DFT results

| Crystal | Symmetry | Method | Remark | Result | experimental value |
|---|---|---|---|---|---|
| CuAlS2 | P63/mmc | r2SCAN | - | volume 18.5 Å³/atom | CuAlS2 (I-42d): volume = 18.38 Å³/atom (diffraction) |
| rock-salt indium phosphide | Fm-3m, No. 225 | RPA@r2SCAN | - | formation enthalpy -0.07 eV per atom | InP (F-43m): formation enthalpy = -75 kJ/mol (298 K, thermochemical tables) |
| hexagonal InHf4PC2 | P-6m2, No. 187 | PBEsol | - | calculated band-gap energy 0.00 eV | - |
| tetragonal Al4Co2Fe | I4/mmm, No. 139 | PBEsol | - | formation enthalpy -0.44 eV per atom | - |
| trigonal NbVZrN3 | P3m1, No. 156 | optB88-vdW | - | calculated band-gap energy 0.00 eV | - |
| Cd2SeTe | Pmmn | r2SCAN+SOC | - | formation enthalpy -0.51 eV per atom | - |
| tetragonal Mg3Sc2La | P4/mmm, No. 123 | PET-OMat-S (machine-learned potential) | doubtful: it relaxed to a cell whose proportions differ from the given one's by over 8%; without LO-TO splitting | highest phonon wavenumber at q = 0 (without LO–TO splitting) 247 cm-1 | - |
| trigonal ordered Ti0.5Hf0.5VN2 | P3m1, No. 156 | PET-OMat-S (machine-learned potential) | - | lowest zone-center optical phonon frequency (negative if imaginary) 124.7 cm-1 | - |